Relaxed structures from a DFT study of Rh on Ti's site in PbTiO3 (P4mm)

They can include metastable forms and reference structures, such as a clean host or a free molecule. Learned potentials proposed many of the starting structures, and made any amorphous part.

A periodic cell (O36Pb12RhTi11, charge +2, net moment 3 μB), relaxed in DD-RSH-CAM with forces of up to 0.18 eV/Å left:
60
Lattice="7.6846 -3.8423 4.4826 3.8423 7.6846 -4.4826 -3.8423 7.6846 4.4826" pbc="T T T"
Pb 3.77 7.608 -4.329
O 3.831 5.744 -2.784
Ti 5.766 5.744 -2.362
O 5.785 5.772 -0.654
O 1.944 5.824 -0.592
O 1.913 9.612 -0.643
O 1.919 1.919 -0.432
Pb -0.076 3.929 0.128
Pb 3.917 3.913 0.124
Pb 7.685 3.839 0.166
Pb -0.032 7.723 0.184
Pb 3.812 7.684 0.166
Pb 7.704 7.671 0.186
Pb -0.026 11.483 0.196
Pb 3.82 11.53 0.17
O 1.918 -0.039 1.545
O -0.028 1.925 1.549
O 3.875 1.917 1.513
O 1.931 3.885 1.53
O 3.853 5.789 1.638
O 5.759 -0.021 1.69
Rh 1.928 1.924 1.738
O 7.681 1.91 1.719
O 9.598 3.84 1.696
O 5.762 3.857 1.674
O -0.02 5.774 1.689
O 7.682 5.783 1.675
O 1.933 7.693 1.679
O 5.77 7.71 1.688
O 3.863 9.606 1.69
O 1.931 11.516 1.687
O -0.019 9.595 1.789
Ti 5.788 1.928 2.124
Ti 1.921 5.783 2.114
Ti 5.756 5.783 2.148
Ti 9.577 5.762 2.136
Ti 9.604 1.922 2.186
Ti 1.942 9.601 2.176
Ti 5.763 9.599 2.222
Ti -1.916 9.611 2.298
O 1.959 1.936 3.458
O 5.747 1.936 3.834
O 1.95 5.75 3.821
O 5.709 -1.92 3.881
O -1.927 5.703 3.881
O 5.735 5.759 3.852
O 1.985 9.597 3.879
O 5.765 9.585 3.934
Pb 0.089 7.608 4.599
Pb 3.886 3.889 4.703
Pb 3.866 7.654 4.687
O 5.742 0.01 6.142
O 0.01 5.732 6.131
O 3.824 1.925 6.18
O 1.925 3.822 6.19
O 5.741 3.866 6.243
O 3.86 5.74 6.241
O 5.749 7.653 6.282
Ti 5.744 1.923 6.663
Ti 1.919 5.744 6.657

A periodic cell (O36Pb12RhTi11, net moment 1 μB), relaxed in DD-RSH-CAM with forces of up to 0.14 eV/Å left:
60
Lattice="7.6846 -3.8423 4.4826 3.8423 7.6846 -4.4826 -3.8423 7.6846 4.4826" pbc="T T T"
Pb 3.799 7.644 -4.311
O 3.82 5.727 -2.77
Ti 5.766 5.765 -2.343
O 1.912 5.818 -0.603
O 5.789 5.769 -0.631
O 1.906 9.622 -0.639
O 1.918 1.912 -0.459
Pb 7.683 3.841 0.148
Pb 3.885 3.884 0.146
Pb 3.843 7.697 0.123
Pb 7.678 7.692 0.143
Pb -0.049 3.896 0.151
Pb -0.017 7.706 0.19
Pb -0.012 11.499 0.197
Pb 3.838 11.521 0.159
O 1.921 -0.092 1.625
O -0.09 1.928 1.605
O 3.935 1.915 1.587
O 1.929 3.934 1.616
O 7.683 5.791 1.645
O 5.774 -0.031 1.697
O 7.685 1.902 1.697
O 9.578 3.828 1.698
O 5.786 3.863 1.68
O -0.024 5.789 1.7
O 3.861 5.801 1.66
O 1.926 7.701 1.667
O 5.777 7.714 1.654
O 3.866 9.604 1.666
O 1.933 11.507 1.669
Rh 1.925 1.923 1.754
O -0.022 9.6 1.77
Ti 5.768 1.929 2.141
Ti 1.931 5.763 2.133
Ti 5.771 5.781 2.125
Ti 9.594 5.771 2.134
Ti 9.59 1.92 2.178
Ti 1.94 9.597 2.152
Ti 5.767 9.6 2.184
Ti -1.926 9.599 2.276
O 1.943 1.936 3.593
O 1.957 5.756 3.848
O 5.768 5.778 3.83
O 5.709 -1.926 3.862
O 5.747 1.949 3.852
O -1.932 5.694 3.863
O 1.992 9.587 3.852
O 5.762 9.573 3.89
Pb 3.846 3.854 4.642
Pb 0.059 7.64 4.628
Pb 3.859 7.658 4.673
O 5.725 0.025 6.141
O 0.014 5.713 6.141
O 3.826 1.934 6.159
O 1.928 3.823 6.163
O 5.747 3.87 6.239
O 3.862 5.74 6.238
O 5.745 7.648 6.26
Ti 5.746 1.923 6.645
Ti 1.924 5.749 6.643

A periodic cell (O36Pb12RhTi11, charge -1), relaxed in DD-RSH-CAM:
60
Lattice="7.6846 -3.8423 4.4826 3.8423 7.6846 -4.4826 -3.8423 7.6846 4.4826" pbc="T T T"
Pb 3.815 7.652 -4.272
O 3.817 5.726 -2.772
Ti 5.786 5.728 -2.354
O 5.783 5.743 -0.635
O 1.9 5.781 -0.605
O 1.895 9.632 -0.632
O 1.904 1.9 -0.473
Pb 3.924 7.785 0.042
Pb 7.59 7.793 0.038
Pb 3.946 11.422 0.036
Pb -0.048 3.884 0.195
Pb 3.865 3.888 0.172
Pb 7.688 3.855 0.157
Pb -0.027 7.712 0.191
Pb -0.001 11.496 0.197
O 7.674 5.775 1.647
O 5.776 7.717 1.628
O 3.862 9.607 1.641
O 1.919 -0.106 1.681
O 5.786 -0.031 1.701
O -0.106 1.929 1.687
O 3.945 1.913 1.674
O 7.691 1.896 1.685
O 9.571 3.826 1.705
O 5.789 3.855 1.681
O 1.93 3.951 1.667
O -0.018 5.799 1.7
O 3.872 5.796 1.656
O 1.919 7.714 1.654
O 1.909 11.496 1.679
Rh 1.924 1.926 1.818
O -0.029 9.599 1.753
Ti 5.77 1.922 2.14
Ti 1.949 5.796 2.114
Ti 5.781 5.785 2.114
Ti 9.574 5.792 2.131
Ti 1.929 9.601 2.147
Ti 5.769 9.605 2.147
Ti 9.59 1.91 2.176
O 1.944 1.956 3.793
O 1.959 5.782 3.835
O 5.789 5.803 3.815
O 1.977 9.587 3.849
O 5.748 -1.961 3.859
O 5.761 1.935 3.859
O -1.956 5.744 3.863
O 5.773 9.588 3.85
Pb 3.747 3.749 4.538
Pb 0.033 7.627 4.668
Pb 3.863 7.636 4.676
O 3.829 1.94 6.131
O 1.931 3.824 6.13
O 5.738 0.037 6.167
O 5.758 3.865 6.238
O 0.026 5.73 6.164
O 3.858 5.75 6.234
O 5.745 7.645 6.246
Ti 5.748 1.931 6.643
Ti 1.929 5.742 6.642
Ti 5.735 5.734 6.744

A periodic cell (O36Pb12RhTi11, charge -2, net moment 1 μB), relaxed in DD-RSH-CAM with forces of up to 0.15 eV/Å left:
60
Lattice="7.6846 -3.8423 4.4826 3.8423 7.6846 -4.4826 -3.8423 7.6846 4.4826" pbc="T T T"
Pb 3.828 7.672 -4.292
O 3.824 5.721 -2.806
Ti 5.777 5.728 -2.326
O 1.906 1.907 -0.692
O 1.911 5.732 -0.652
O 5.752 5.736 -0.605
O 1.927 9.614 -0.617
Pb 3.977 7.827 0.094
Pb 7.577 7.803 0.113
Pb 3.953 11.412 0.102
Pb 0.002 11.535 0.136
Pb -0.012 3.842 0.21
Pb 7.694 3.847 0.154
Pb 3.83 3.869 0.223
Pb 0.008 7.684 0.154
O -0.013 9.608 1.65
O 1.905 -0.128 1.708
O 5.795 -0.007 1.692
O -0.125 1.915 1.695
O 3.959 1.915 1.743
O 7.692 1.904 1.652
O 5.799 3.845 1.704
O 9.571 3.824 1.682
O 1.918 3.97 1.717
O 0.003 5.801 1.689
O 3.868 5.78 1.719
O 7.672 5.76 1.676
O 1.909 7.708 1.678
O 5.778 7.657 1.729
O 3.806 9.608 1.727
O 1.903 11.509 1.674
Rh 1.914 1.919 1.938
Ti 9.602 1.905 2.128
Ti 9.58 5.786 2.145
Ti 1.893 9.608 2.147
Ti 5.764 9.613 2.059
Ti 5.773 1.917 2.167
Ti 1.942 5.802 2.161
Ti 5.772 5.755 2.172
O 5.778 9.619 3.801
O 5.786 -1.919 3.87
O 5.79 1.906 3.889
O -1.905 5.787 3.862
O 1.917 5.791 3.883
O 5.795 5.764 3.88
O 1.895 9.61 3.855
O 1.909 1.918 4.351
Pb 3.72 3.726 4.577
Pb 3.844 7.677 4.619
Pb -0.022 7.661 4.699
O 5.768 3.839 6.144
O 3.833 5.763 6.14
O 5.748 7.677 6.119
O 5.748 0.029 6.19
O 3.878 1.937 6.193
O 1.93 3.878 6.197
O 0.019 5.743 6.2
Ti 5.783 1.934 6.638
Ti 5.736 5.739 6.57
Ti 1.929 5.778 6.647

A periodic cell (O36Pb12RhTi11, charge -3), relaxed in DD-RSH-CAM with forces of up to 0.20 eV/Å left:
60
Lattice="7.6846 -3.8423 4.4826 3.8423 7.6846 -4.4826 -3.8423 7.6846 4.4826" pbc="T T T"
Pb 3.872 7.72 -4.302
O 3.844 5.714 -2.835
Ti 5.777 5.74 -2.304
O 1.925 5.686 -0.736
O 5.737 5.748 -0.578
O 1.979 9.607 -0.608
Pb 0.05 7.641 0.104
Pb 4.002 7.835 0.149
O 5.736 9.585 0.139
Pb 0.023 11.572 0.089
Pb 0.053 3.781 0.204
Pb 7.697 3.85 0.162
Pb 7.57 7.795 0.177
Pb 3.952 11.413 0.154
Pb 3.774 3.816 0.262
O 0.007 9.604 1.541
O 7.684 1.91 1.618
O 1.893 -0.141 1.737
O 5.798 0.011 1.679
O -0.133 1.913 1.691
O 5.807 3.841 1.722
O 9.569 3.837 1.671
O 0.027 5.805 1.663
O 7.672 5.764 1.692
O 1.912 7.705 1.671
O 1.905 11.517 1.661
O 3.974 1.928 1.826
O 1.922 3.993 1.764
O 3.868 5.781 1.752
O 5.779 7.637 1.842
O 3.781 9.61 1.832
Rh 1.918 1.926 1.896
Ti 9.615 1.899 2.04
Ti 1.867 9.615 2.132
Ti 5.76 9.62 2.114
Ti 5.77 1.907 2.191
Ti 5.764 5.734 2.204
Ti 1.934 5.799 2.195
Ti 9.604 5.784 2.15
O -1.952 9.56 3.555
O -1.845 5.831 3.833
O 1.792 9.623 3.843
O 5.823 -1.867 3.854
O 5.818 1.868 3.918
O 5.785 5.715 3.917
O 1.871 5.792 3.916
O 5.787 9.655 3.905
Pb 3.676 3.68 4.573
Pb 3.806 7.713 4.574
Pb -0.106 7.74 4.719
O 5.773 3.801 6.026
O 3.799 5.762 6.032
O 5.747 7.689 6
O 5.758 0.027 6.193
O 0.012 5.746 6.223
O 3.893 1.932 6.268
O 1.925 3.894 6.268
Ti 5.729 5.727 6.361
Ti 5.809 1.936 6.604
Ti 1.924 5.801 6.625

A periodic cell (O36Pb12RhTi11, charge +3, net moment 2 μB), relaxed in HSE06 with forces of up to 0.25 eV/Å left:
60
Lattice="7.6846 -3.8423 4.4826 3.8423 7.6846 -4.4826 -3.8423 7.6846 4.4826" pbc="T T T"
Pb 3.791 7.649 -4.414
O 3.84 5.728 -2.933
Ti 5.678 5.696 -2.417
O 5.394 5.391 -0.666
O 2.184 5.729 -0.62
O 1.966 9.588 -0.639
O 1.992 1.907 -0.463
Pb -0.034 11.492 0.044
Pb 3.795 7.703 0.141
Pb 3.84 11.523 0.112
Pb 7.715 3.832 0.171
Pb -0.025 7.724 0.158
Pb 7.716 7.722 0.194
Pb 4.07 3.945 0.386
O 2.089 3.86 1.391
O 3.895 1.992 1.482
O 1.893 11.524 1.532
O -0.004 1.954 1.562
O 1.908 -0.055 1.654
O 5.715 -0.006 1.72
Rh 1.957 1.936 1.73
O 9.623 3.828 1.702
O 0.038 5.706 1.671
O 3.882 5.759 1.671
O 7.674 5.776 1.723
O 1.942 7.71 1.74
O 5.741 7.71 1.748
O -0.016 9.591 1.669
O 7.682 1.905 1.792
O 5.757 3.862 1.771
O 3.819 9.643 1.76
Ti 9.629 5.745 2.127
Ti 1.903 5.837 2.123
Ti 1.875 9.701 2.145
Ti 5.831 1.871 2.196
Ti 9.668 1.899 2.151
Ti 5.814 5.839 2.232
Ti -1.899 9.611 2.247
Ti 5.717 9.616 2.249
O 2.007 2.034 3.469
O 1.92 5.727 3.834
O 5.697 -1.922 3.908
O 5.713 1.87 3.909
O -1.869 5.719 3.868
O 5.759 5.798 3.948
O 1.683 9.998 3.856
O 5.723 9.604 3.968
Pb 7.626 0.038 4.528
Pb 0.025 7.576 4.574
Pb 3.858 3.871 4.7
Pb 3.878 7.621 4.709
O 5.735 0.004 6.116
O 3.818 1.915 6.205
O 1.93 3.829 6.218
O 5.786 3.847 6.218
O -0.04 5.702 6.197
O 5.761 7.646 6.227
O 3.856 5.757 6.251
Ti 5.758 1.905 6.633
Ti 1.872 5.734 6.676

A periodic cell (O36Pb12RhTi11, charge +1, net moment 2 μB), relaxed in DD-RSH-CAM with forces of up to 0.27 eV/Å left:
60
Lattice="7.6846 -3.8423 4.4826 3.8423 7.6846 -4.4826 -3.8423 7.6846 4.4826" pbc="T T T"
Pb 3.773 7.623 -4.357
O 3.826 5.74 -2.787
Ti 5.762 5.761 -2.37
O 5.782 5.786 -0.666
O 1.927 5.842 -0.608
O 1.912 9.611 -0.649
O 1.92 1.916 -0.421
Pb -0.072 3.922 0.109
Pb 3.906 3.905 0.096
Pb 7.678 3.841 0.151
Pb -0.027 7.711 0.181
Pb 3.809 7.669 0.155
Pb 7.694 7.669 0.165
Pb -0.02 11.488 0.195
Pb 3.815 11.536 0.17
O 3.886 1.916 1.547
O 1.927 3.885 1.547
O 1.92 -0.047 1.563
O -0.045 1.927 1.574
O 3.855 5.792 1.635
O 5.77 -0.025 1.686
O 7.68 1.907 1.705
O 9.588 3.84 1.683
O 5.772 3.861 1.667
O -0.024 5.778 1.689
O 7.68 5.789 1.663
O 1.928 7.687 1.67
O 5.767 7.711 1.676
O 3.862 9.601 1.687
O 1.925 11.508 1.679
Rh 1.925 1.922 1.76
O -0.026 9.595 1.788
Ti 5.763 1.934 2.121
Ti 1.923 5.752 2.106
Ti 5.763 5.777 2.139
Ti 9.599 5.763 2.127
Ti 9.593 1.933 2.168
Ti 1.944 9.595 2.165
Ti 5.762 9.593 2.216
Ti -1.917 9.607 2.3
O 1.94 1.935 3.471
O 5.74 1.947 3.827
O 1.952 5.73 3.812
O 5.747 5.755 3.843
O 5.703 -1.909 3.866
O -1.922 5.687 3.879
O 1.986 9.586 3.864
O 5.755 9.57 3.925
Pb 0.089 7.622 4.586
Pb 3.884 3.892 4.704
Pb 3.867 7.661 4.678
O 5.735 0.016 6.138
O 0.009 5.73 6.129
O 3.825 1.928 6.191
O 1.923 3.82 6.189
O 3.865 5.738 6.25
O 5.746 3.868 6.256
O 5.749 7.647 6.286
Ti 1.915 5.753 6.647
Ti 5.747 1.914 6.659
